{"compound": "Sr₂BiNbO₆", "space_group": "Amm2, no. 38", "method": "HSE06@PBE", "calculated E_g (direct) [eV]": 4.730}
{"compound": "Al₄AsP₃", "space_group": "P-43m, no. 215", "method": "PBEsol", "lowest optical phonon frequency at Γ (imaginary shown as negative) [cm-1]": 113.3}
{"compound": "BaBiO₂Br", "space_group": "I4mm, no. 107", "method": "SevenNet-l3i5 (machine-learned potential)", "enthalpy of formation [eV per atom]": -1.9}
{"compound": "Zn₂InAl₃O₈", "space_group": "Cm, no. 8", "method": "PBEsol", "volume [Å³ per atom]": 11}
{"compound": "Ga₄PAs₃", "space_group": "Pc, no. 7", "method": "PW91", "harmonic average of the effective mass of holes over crystal directions [m0]": 0.070}
{"compound": "Mn₂FeO₆", "system": "2D sheet", "method": "vdW-DF-cx", "remark": "not the ground state", "work function [eV]": 7.3}
{"compound": "Ge₃Si₁₃", "space_group": "Cm, no. 8", "system": "under biaxial strain of -0.8% in the (001) plane", "method": "GFN1-xTB (tight binding)", "volume [Å³ per atom]": 22}
{"compound": "NiAs-type nickel(II) telluride", "space_group": "P6₃/mmc, no. 194", "method": "LDA", "DOS within ~0.2 eV of E_F [states/eV per atom]": 0.636, "average Fermi velocity [10⁵ m/s]": 4.750}
{"compound": "In₂AsSb", "space_group": "P-4m2, no. 115", "system": "pressure: 1.5 GPa", "method": "SevenNet-l3i5 (machine-learned potential)", "volume [Å³ per atom]": 32}
{"compound": "cadmoselite (cadmium selenide)", "method": "r2SCAN", "lowest optical phonon frequency at Γ (imaginary shown as negative) [cm-1]": 34.00}
{"compound": "PtNi₃GeSi₃", "space_group": "Pm, no. 6", "system": "-1.5% axial strain in the [100] direction", "method": "LDA", "DOS within ~0.2 eV of E_F [states/eV per atom]": 0.300, "axial stress under uniaxial loading (tensile positive) [GPa]": -3.037}
{"compound": "L10 NiFe", "space_group": "P4/mmm", "system": "+5.4% shear strain between [110] and [001]", "method": "CHGNet 0.3.0 (machine-learned potential)", "lowest optical phonon frequency at Γ (imaginary shown as negative) [cm-1]": 126.4}
{"compound": "Li₄PtPdF₁₂", "space_group": "R-3m, no. 166", "method": "PBEsol", "remark": "doubtful: it includes the strain energy of another functional's geometry", "enthalpy of formation [eV per atom]": -1.9}
{"compound": "Sr3Hg3As2P", "space_group": "P-6", "system": "on the lattice of Ca3Hg3As2P", "method": "PBE", "mean distance to the closest neighbouring atom [angstrom]": 2.984, "⟨d_NN⟩ (Sr site, 11-fold coordination) [angstrom]": 3.311}
{"compound": "AlVS₄", "space_group": "Cmmm, no. 65", "method": "PBEsol", "unit-cell parameter a [angstrom]": 7.837, "unit-cell edge length b [angstrom]": 8.132, "cell length c [angstrom]": 3.356, "ρ [g cm⁻³]": 3.201, "mean distance to the closest neighbouring atom [angstrom]": 2.309}
{"compound": "Ti₂CuAl", "space_group": "P4/mmm, no. 123", "method": "LAK", "DOS within ~0.2 eV of E_F [states/eV per atom]": 1.117, "average Fermi velocity [10⁵ m/s]": 3.030}
{"compound": "cubic barium titanate", "space_group": "Pm-3m, no. 221", "method": "PBE", "remark": "doubtful: it includes the strain energy of another functional's geometry", "total-energy difference E − E_Amm2 [meV/atom]": 12.94}
{"compound": "RuIr", "space_group": "P4/mmm, no. 123", "system": "under biaxial strain of +1.5% in the (001) plane", "method": "MACE-MPA-0 (machine-learned potential)", "lowest optical phonon frequency at Γ (imaginary shown as negative) [cm-1]": 126.9}
{"compound": "YSc2AlN4", "space_group": "C2", "system": "-0.75% biaxial strain in the (100) plane", "method": "PET-MAD-S 1.6 (machine-learned potential)", "volume [Å³ per atom]": 11}
{"compound": "Li₄Cu₂GeSb", "space_group": "P-4m2, no. 115", "system": "under biaxial strain of +1.2% in the (100) plane", "method": "PBEsol", "DOS within ~0.2 eV of E_F [states/eV per atom]": 0.211}
{"compound": "Li₃Au", "space_group": "Fm-3m, no. 225", "method": "LDA", "calculated energy band gap [eV]": 0.0}
{"compound": "InAl₂P₃", "space_group": "Cmc2₁, no. 36", "system": "under biaxial strain of -2.25% in the (001) plane", "method": "GFN1-xTB (tight binding)", "volume [Å³ per atom]": 22}
{"compound": "Ga₃InO₆", "space_group": "R3, no. 146", "method": "HSE06@PBE", "calculated E_g (direct) [eV]": 3.891, "experiment": "In0.5Ga1.5O3 (alloy, monoclinic beta-Ga2O3 type (dominant), C2/m): band gap 4.55 eV (film)"}
{"compound": "Li4Nb3Mn3Te2O16", "space_group": "Cm", "system": "-1.2% uniaxial strain along [010]", "method": "r2SCAN", "remark": "not the ground state", "maximum first-shell Mn–neighbour separation r_max [angstrom]": 2.242, "average transverse strain [%]": 0.313}